DFT results

At the vdW-DF2 level, gray arsenic (remark: it relaxed far from the starting structure) shows a volume of 29 Å³ per atom. Experiment gives it a volume of 21.53 Å³/atom (diffraction).
According to optB88-vdW, LuCd4O(BO3)3 [Cm] has a volume of 12 Å³ per atom. When it is measured, the volume is 11.77 Å³/atom (293 K, diffraction).
At the vdW-DF-cx level, pyrite-type RuS2 [Pa-3] shows a volume of 15 Å³ per atom. In the lab, it shows a volume of 14.72 Å³/atom (diffraction).
According to vdW-DF2, half-Heusler titanium cobalt antimonide has a volume of 18 Å³ per atom.
At the MS2 level, LiBa4Ga5Se12 [P-421c] shows a volume of 28 Å³ per atom. In the lab, it shows a volume of 27.35 Å³/atom (93 K, diffraction).
According to RPBE, C15 YIr2 has a volume of 18 Å³ per atom. As measured, it has a volume of 17.75 Å³/atom (diffraction).
According to B3LYP, vacancy-ordered double perovskite rubidium hexabromotellurate(IV) has a volume of 40 Å³ per atom.
At the B3LYP level, Co3Sn2S2 [R-3m] shows a volume of 18 Å³ per atom. When it is measured, the volume is 15.54 Å³/atom (diffraction).
At the PET-OMat (a learned potential that was trained on PBE), at its own relaxed structure and not DFT's level, CoS2 (cobalt disulphide) [Pa-3] shows a volume of 14 Å³ per atom. When CoS2 (Pa-3) is measured, the volume is 14.16 Å³/atom (295 K, diffraction).
According to rVV10, CsCl-type caesium auride has a volume of 38 Å³ per atom. As measured, it has a volume of 38.60 Å³/atom (293 K, diffraction).
At the BEEF-vdW level, LiInS2 [Pna21] shows a volume of 24 Å³ per atom. In the lab, it shows a volume of 22.43 Å³/atom (diffraction).
According to PBE0, Nd4InSbS9 [P4_32_12] has a volume of 24 Å³ per atom. In the lab, it shows a volume of 23.53 Å³/atom (293 K, diffraction).